Within r²SCAN, scheelite-type CaMoO4 ([001] axis strained uniaxially by -1%) is found to have a ΔE vs. the undeformed cell of 0.450 meV/atom and a uniaxial stress (tension positive) of -1.123 GPa.
Mo4WRu [P4/mmm] was studied in MACE-MPA-0 (machine-learned potential), where its frequency of the lowest Γ-point optical mode (negative values denote imaginary frequencies) equals 79.20 cm⁻¹.
Nb4Ni4SiGe3 [I4mm] was studied in HSE06, where its mean atomic volume equals 13.9 Å³ per atom.
Within PBEsol+U, Na2NiO2 [P-3m1] (remark: doubtful) is found to have a mean atomic volume of 14.5 Å³ per atom. Experiment gives Na2NiO2 (Cmc21) a volume of 11.84 Å³/atom (diffraction).
Hf3C2N [I4/mmm] was studied in r²SCAN (remark: without LO-TO splitting), where its highest optical phonon frequency at Γ equals 635 cm⁻¹.
Within optB88-vdW, Ta3Ru [Cmcm] is found to have a N(E) within ~0.2 eV of E_F of 0.518 states/eV per atom.
Within PBEsol, KNa3S2 [P-4m2] is found to have a conduction-band effective mass of 0.30 mₑ.
HfZr2Pt3Ga3 [Amm2] was studied in HSE06, where its theoretical band gap equals 0.00 eV.